DFT results

Crystal  Symmetry  Case  Theory  Remark  Result  experiment
AuBiMgTe$_3$  P2$_1$/m  Na incorporated on the Mg sublattice, site fraction 1/4  PBEsol+D3(BJ)  doubtful: it includes the strain energy of another functional's geometry  ΔE$_{sub}$ 0.14 eV  -
RuSb$_2$Y  P4/nmm  -  DFT-r2SCAN  -  E$_f$ -0.73 eV atom⁻¹  -
wurtzite-kesterite Ag$_2$S$_4$SiZn  -  Cu incorporated on the Zn sublattice, site fraction 1/4  DFT-PBEsol  -  ΔE$_{sub}$ 1.44 eV  -
GaMg$_3$Zn$_8$  Cm  -  OFR2  -  DOS near E$_F$ (about ±0.4 eV) 0.281 states/eV per atom  -
Bi$_3$InSe$_6$  P2$_1$/m  -  DFT-PBEsol  -  computed E$_g$ 0.25 eV  Bi1.5In0.5Se3 (alloy, R-3m): band gap = 0.6 eV (film, optical)
(010)-oriented AgInMg$_2$S$_4$ surface  Cm  10.1 Å slab  r2SCAN+D4  -  valence band maximum below the vacuum level 5.69 eV  -
(11$\bar{2}$0)-oriented CoFe$_2$ surface  P$\bar{6}$m2  7.3 Å slab  HSEsol  doubtful: the cells may differ in a second way, such as a distortion that only some of them made, so their differences needn't come from the stated change  net magnetic moment μ 2.62 μ_B/atom  -
Ni$_3$Pd$_3$Sn$_2$  Pmmm  neutral Pd vacancy defect (next to 6 Ni, 2 Pd and 4 Sn), 32-site supercell, all Δμ = 0 relative to the elemental phases  DFT-PBEsol  -  formation energy E$_f$ 1.61 eV  -